Simulation summary

We ran r2SCAN on TiSnS<sub>3</sub>Se (C2/m) and found that its V/N is 23 Å3/atom.
When DyMn<sub>2</sub>O<sub>6</sub> (P-31m) is calculated with SevenNet-0 (machine-learned potential) (remark: not the ground state), the V/N is 12 Å3/atom.
We ran PBEsol on silver gallium selenide (R-3m) and found that its V/N is 23 Å3/atom. Experimentally, AgGaSe2 (I-42d) has a volume of 24.26 Å³/atom (diffraction).
When ZrWSn<sub>2</sub>Se<sub>3</sub>S<sub>5</sub> (P1) is calculated with HSE06, the V/N is 25 Å3/atom.
When TiGaSi (Cmcm) (+2.4% (001) biaxial strain) is calculated with r2SCAN, the V/N is 15 Å3/atom.
We ran PBEsol on B<sub>3</sub>As<sub>2</sub>Sb (Imm2) (uniaxial strain ∥ [010]: +3%) and found that its V/N is 15 Å3/atom.
We ran r2SCAN on GaAlAsSb (Pmm2) (3 GPa) and found that its V/N is 25 Å3/atom.
When fluorite-type cobalt disilicide (Fm-3m) is calculated with PBEsol, the V/N is 12 Å3/atom. As measured, it has a volume of 12.87 Å³/atom (diffraction).
We ran r2SCAN+D4 on In<sub>5</sub>P<sub>3</sub>Sb<sub>2</sub> (I-4m2) and found that its V/N is 29 Å3/atom.
When SrScSb (I4/mmm) is calculated with r2SCAN, the V/N is 30 Å3/atom.
When CrIr3 (Pm-3m) is calculated with WC, the V/N is 14 Å3/atom.
When YZnGa (P6<sub>3</sub>mc) (12 GPa) is calculated with LDA, the V/N is 17 Å3/atom.
We ran r2SCAN on InB<sub>3</sub>N<sub>3</sub>As (R3m) and found that its V/N is 10 Å3/atom.
We ran PBEsol on CsSbS<sub>2</sub> (R-3m) and found that its V/N is 28 Å3/atom. As measured, CsSbS2 (P21/c) has a volume of 32.64 Å³/atom (diffraction).
We ran PBEsol on In3GaP3Sb (R3m) and found that its V/N is 26 Å3/atom.
When RhCu (Amm2) is calculated with r2SCAN, the V/N is 13 Å3/atom.
When Sc<sub>2</sub>Cd (P6<sub>3</sub>/mmc) is calculated with r2SCAN, the V/N is 23 Å3/atom.
We ran r2SCAN+SOC on LaScCS (R3m) and found that its V/N is 19 Å3/atom.
We ran PET-OMat-S (machine-learned potential) on AlGa<sub>3</sub>P<sub>3</sub>As (R3m) and found that its V/N is 22 Å3/atom.
We ran MACE-MPA-0 (machine-learned potential) on clinopyroxene magnesium metagermanate and found that its V/N is 11 Å3/atom. As measured, it has a volume of 10.88 Å³/atom (293 K, diffraction).
We ran r2SCAN+SOC on MgWRh2 (P4/mmm) (+4.5% biaxial strain in the (100) plane) and found that its V/N is 16 Å3/atom.
We ran SCAN+rVV10 on Au<sub>2</sub>ZnCl<sub>4</sub> (I-42m) and found that its V/N is 25 Å3/atom.
When CaLiBi (I4/mmm) is calculated with PBEsol, the V/N is 27 Å3/atom.
We ran PET-OMat-S (machine-learned potential) on MnGa (P2<sub>1</sub>3) and found that its V/N is 14 Å3/atom.
We ran HSE06 on TiMoGeC<sub>3</sub> (P3m1) and found that its V/N is 12 Å3/atom.
When MgSbO2F (P21/m) (-1% uniaxial strain along [001]) is calculated with LDA, the V/N is 13 Å3/atom.
When ZnMg3S3Se (R3m) (+0.5% biaxial strain in the (11-20) plane) is calculated with PBEsol, the V/N is 23 Å3/atom.
We ran optB88-vdW on Hf<sub>3</sub>Se<sub>4</sub>Te<sub>2</sub> (P-3m1) and found that its V/N is 27 Å3/atom.
When In<sub>3</sub>AlP<sub>2</sub>Sb<sub>2</sub> (Pmm2) is calculated with PET-OMat-S+D3(BJ) (machine-learned potential), the V/N is 28 Å3/atom.
We ran PET-MAD-S 1.6 (machine-learned potential) on hafnium oxide (Pca2<sub>1</sub>) (uniaxial strain ∥ [001]: -4.5%) and found that its V/N is 11 Å3/atom. Experiment gives unstrained HfO2 (P21/c) a volume of 11.53 Å³/atom (diffraction).
When molybdenum mononitride (P6<sub>3</sub>/mmc) is calculated with MS2, the V/N is 10 Å3/atom. Experimentally, MoN (P63mc) has a volume of 10.01 Å³/atom (diffraction).
We ran r2SCAN+SOC on Pd<sub>3</sub>In (Pm-3m) (+0.75% (111) biaxial strain) and found that its V/N is 16 Å3/atom.